Computed values

Y$_{3}$CrCu$_{5}$ intermetallic (space group R-3) by PBE → volume 18.6 Å³ per atom
BiSbSe2Te, sheet, +4% uniaxial strain along a shortest lattice vector by r2SCAN+D3(BJ) → computed band gap 0.91 eV
lanthanum yttrium scandium oxide LaYSc$_{2}$O$_{6}$ (space group P-3m1), -1% (0001) biaxial strain by r2SCAN → lattice constant a 3.628 Å, lattice constant c 12.45 Å, density 4.841 g/cm³, mean distance to the nearest neighbour 2.118 Å, shortest distance from Y to its first shell of neighbours 2.310 Å, longest distance from Y to its first shell of neighbours 2.310 Å
ordered Hf$_{1.5}$Zr$_{0.5}$N (space group Amm2) by PBEsol → volume 15.2 Å³ per atom
α-GaPO$_{4}$ (space group P3$_{1}$21), -2% (0001) biaxial strain by PBE → volume 13.2 Å³ per atom [measured: unstrained GaPO4 (P3121): volume 12.60 Å³/atom (173 K, diffraction)]
zinc tin nitride ZnSnN$_{2}$ (space group P-6m2) by LDA → density of states within about 0.2 eV of the Fermi level 0.264 states/eV per atom
MnFe$_{2}$Co intermetallic (space group Cmmm), +1.5% (100) biaxial strain by PBEsol → lattice constant a 2.719 Å, lattice constant b 4.009 Å, lattice constant c 8.051 Å, density 8.538 g/cm³, mean distance to the nearest neighbour 2.422 Å, shortest distance from Fe to its first shell of neighbours 2.422 Å
Tb$_{2}$Fe$_{5}$Zn$_{2}$ intermetallic (space group R-3m) by PBE → lattice constant a 5.184 Å, lattice constant c 36.86 Å
AuCu4In3 (space group P-6m2) by PBEsol → density 9.634 g/cm³, mean distance to the nearest neighbour 2.615 Å, lattice constant a 3.016 Å, lattice constant c 17.40 Å, mean distance from the Cu site to its 12 nearest neighbours 2.791 Å
zinc-blende CdSe, -1% axial strain in the [110] direction by rVV10 → computed smallest direct gap 0.165 eV [measured: unstrained CdSe (zincblende, F-43m): band gap 1.7 eV (300 K)]
rubidium magnesium lanthanum arsenide RbMg$_{4}$LaAs$_{4}$ (space group P2/m) by PBEsol → energy of formation -0.80 eV per atom
lanthanum nitride LaN (space group Fm-3m), fixed HoN cell by r2SCAN+rVV10 → density of states within about 0.2 eV of the Fermi level 0.325 states/eV per atom, mean Fermi velocity 5.881 10⁵ m/s
Y$_{2}$PF$_{3}$ (space group Cmmm), at a pressure of 6 GPa by GLLB-SC → mean electron mass 0.99 electron masses
AlIn$_{2}$P$_{2}$As (space group P3m1) by PBE → shear modulus (Hill average) 32.54 GPa, Young's modulus (Hill average) 82.97 GPa, elastic constant C11 110.5 GPa, elastic constant C12 39.22 GPa, elastic constant C13 32.94 GPa
Cu$_{2}$In$_{2}$Bi intermetallic (space group P3m1) by PET-OMat-S (machine-learned potential) (remark: without LO-TO splitting) → top optical phonon 155 cm⁻¹
B2 CuTi (space group Pm-3m), initialized in the P4/mmm phase by MACE-MPA-0 (machine-learned potential) → volume 14.6 Å³ per atom [measured: CuTi (P4/mmm): volume 14.08 Å³/atom (diffraction)]
yttrium silver oxide Y$_{2}$AgO$_{4}$ (space group I4/mmm) by PBEsol → lattice constant a 3.996 Å, lattice constant c 11.42 Å, density 6.369 g/cm³, mean distance to the nearest neighbour 2.155 Å
θ-Al$_{2}$O$_{3}$ (space group C2/m) by PBEsol → hole mass (harmonic mean over directions) 4.149 m_e
YH$_{2}$F (space group P4/mmm) by PBE → energy of formation -1.62 eV per atom
NbTiSi4 (space group F222), at 2.5 GPa by vdW-DF2 → density of states within about 0.2 eV of the Fermi level 0.284 states/eV per atom
V$_{2}$CN (space group P-3m1), +2% axial strain in the [0001] direction by PBEsol → computed band gap 0.00 eV
PtNi$_{3}$Al$_{4}$ intermetallic (space group Pm), +3% axial strain in the [010] direction by SevenNet-0 (machine-learned potential) → volume 13.0 Å³ per atom
rock-salt YSe (space group Fm-3m), -1.2% biaxial strain in the (001) plane by PBEsol (remark: without LO-TO splitting) → top optical phonon 228 cm⁻¹
barium zinc antimonide Ba$_{2}$ZnSb$_{2}$ (space group Ibam), +1% (001) biaxial strain by PBEsol → longest distance from Zn to its first shell of neighbours 2.762 Å, strain normal to the (001) plane -0.412 %
BiSnSbS$_{4}$ (space group I-4m2) by PBEsol → energy of formation -0.28 eV per atom
Al$_{3}$PAs$_{2}$ (space group P3m1) by HSE03 → computed band gap 1.92 eV
NbTaC2 (space group P-6m2) by PET-OMat-S (machine-learned potential) (remark: without LO-TO splitting) → top optical phonon 651 cm⁻¹
Ge$_{2}$SbAsTe$_{5}$ (space group P3m1) by GW (G0W0@PBE) (remark: doubtful: the step to a band edge, which was taken from another method's bands, may not hold here) → computed band gap 0.21 eV
TiSiC$_{2}$ (space group P3m1) by PBE (remark: doubtful) → mean electronic relative permittivity 14.61, long-wavelength refractive index (mean over directions) 3.822
WC-type NbN (space group P-6m2), at 8 GPa by PBEsol → volume 10.4 Å³ per atom [measured: NbN (P-6m2) at ambient pressure: volume 10.44 Å³/atom (diffraction)]
tin copper oxide SnCuO$_{2}$, two-dimensional (2D) nanosheet by LDA → density of states at the Fermi level 0.224 states/eV per atom
ordered Sc$_{0.5}$In$_{0.5}$N (space group R-3m), under uniaxial strain of +4.5% in the [1-100] direction, other dimensions fixed by HSE06+D3(BJ) → computed smallest direct gap 2.878 eV